DFT results

formula, symmetry, case, expt., theory, remark, result
ilmenite nickel titanate, "R-3, No. 148", -, "highest zone-centre phonon = 705 cm⁻¹ (powder, Raman spectroscopy)", revPBE+D3, D3 may have made this false; without LO-TO splitting, highest optical phonon frequency at Γ 664 1/cm
orthorhombic dimolybdenum carbide, -, -, "a = 4.733, b = 6.029, c = 5.205 Å (orthorhombic beta phase, 300 K, Pbcn setting, powder XRD, on the paper's own axes)", r2SCAN+D4, -, length of lattice vector a 4.711 Å; unit-cell edge length b 6.039 Å; cell parameter along the c axis 5.200 Å
FeB-type lanthanum monosilicide, -, -, formation enthalpy = -130 kJ/mol (298 K), B3LYP, -, E_f -0.71 eV per atom
AlB2-type terbium diboride, -, -, "a = 3.29, c = 3.878 Å (AlB2 type)", r2SCANh, -, length of lattice vector a 3.301 Å; cell parameter along the c axis 3.895 Å
KAg2SbS3, P-1, -, -, r2SCAN-L, -, E_f -0.54 eV per atom
indium niobate, "P2/c, No. 13", -, -, DFT (PBEsol), -, C33 276 GPa; C44 66.3 GPa; C66 58.2 GPa
α-TeO2, P41212, -, "electronic permittivity = 5.38 (alpha, tetragonal paratellurite, single crystal, along c, 300 K, FT-IR reflectance)", DFT (PBE), -, ε_inf 5.51
Co2GaV, "Fm-3m, No. 225", -, volume = 12.08 Å³/atom (diffraction), r2SCAN+D4, -, average volume per atom 11.6 Å³/atom
β-lithium gallate, -, r2SCAN-optimized structure, "band gap = 5.6 eV (powder, optical band gap)", LC-ωPBE, -, theoretical band gap Eg 10.55 eV
rock-salt CaO, Fm-3m, -, bulk modulus = 113 GPa, vdW-DF2, -, bulk modulus B 105 GPa
calcium magnesium silicide, "Pnma, No. 62", -, -, r2SCAN+rVV10, -, E_f -0.51 eV per atom
cadmium chloride, "R-3m, No. 166", -, -, r2SCAN+D4, -, highest zone-center phonon frequency with LO-TO splitting 237 1/cm